Q: What does vdW-DF-cx give for tetragonal CdRbSb [P4/nmm, tetragonal]?
A: The V/N is 33.7 Å3/atom.

Q: What does r2SCAN+D3(BJ)-ATM give for cubic titanium [Fm$\bar{3}$m, cubic]?
A: The V/N is 17.1 Å3/atom.
In experiments on Ti (P63/mmc), the volume is 17.66 Å³/atom (diffraction).

Q: What does GGA-PBE give for Nb$_7$Ni$_6$ mu phase (biaxial ε$_∥$ = +1%, (0001) plane)?
A: The V/N is 14.7 Å3/atom.

Task: estimate the GGA-PBE result for monoclinic F$_{12}$MoPb$_2$Pt [C2/m, monoclinic].
Answer: V/N 15.6 Å3/atom

Task: estimate the PBE+D3 result for tetragonal CuMg [P4mm, tetragonal].
Answer: V/N 15.2 Å3/atom

Q: What does MACE-MPA-0 (machine-learned potential) give for zinc blende boron phosphide (biaxial ε$_∥$ = -1.2%, (110) plane)?
A: The V/N is 11.4 Å3/atom.
Measurements on unstrained BP (F-43m) find a volume of 11.77 Å³/atom (diffraction).

Task: estimate the PET-OMat-S+D3(BJ) (machine-learned potential) result for cubic CsH$_4$Rb$_3$ [Pm$\bar{3}$m, cubic] (under uniaxial strain of -0.75% in the [110] direction).
Answer: V/N 27.6 Å3/atom

Task: estimate the PBE+U result for monoclinic AlCu$_2$O$_4$Sc [C2/m, monoclinic].
Answer: V/N 11.8 Å3/atom

Task: estimate the MACE-MPA-0 (machine-learned potential) result for orthorhombic GeSe$_4$Sn [Cmmm, orthorhombic].
Answer: V/N 26.3 Å3/atom

Q: What does GGA-PBEsol give for ZrTa3WC5 [Cm] (+0.75% biaxial strain in the (010) plane)?
A: The V/N is 11.2 Å3/atom.

Q: What does r²SCAN give for orthorhombic CSi$_7$ [Amm2, orthorhombic] (biaxial ε$_∥$ = -3.6%, (001) plane)?
A: The V/N is 16.6 Å3/atom.

Task: estimate the PET-OMat-S (machine-learned potential) result for orthorhombic Ag$_5$Cl$_3$I$_2$ [Immm, orthorhombic] (biaxial ε$_∥$ = +3%, (001) plane).
Answer: V/N 25.4 Å3/atom

Task: estimate the r2SCAN+D3(BJ) result for wurtzite gallium(III) phosphide [P6$_3$mc, hexagonal].
Answer: V/N 20.3 Å3/atom
As measured, GaP (F-43m) has a volume of 20.24 Å³/atom (diffraction).

Q: What does GGA-PBE give for rhombohedral N$_4$NbTa$_2$Ti [R3m, rhombohedral] (external pressure of 8 GPa)?
A: The V/N is 10.2 Å3/atom.

Task: estimate the MACE-MPA-0 (machine-learned potential) result for monoclinic CoGe$_4$NiPd$_2$ [Pm, monoclinic] (biaxial ε$_∥$ = -1%, (001) plane).
Answer: V/N 14.9 Å3/atom

Q: What does GGA-PBEsol give for orthorhombic aluminium tantalate [Pbcn, orthorhombic] (biaxial ε$_∥$ = +1%, (001) plane)?
A: The V/N is 10.2 Å3/atom.
When unstrained AlTaO4 (Pbcn) is measured, the volume is 10.06 Å³/atom (diffraction).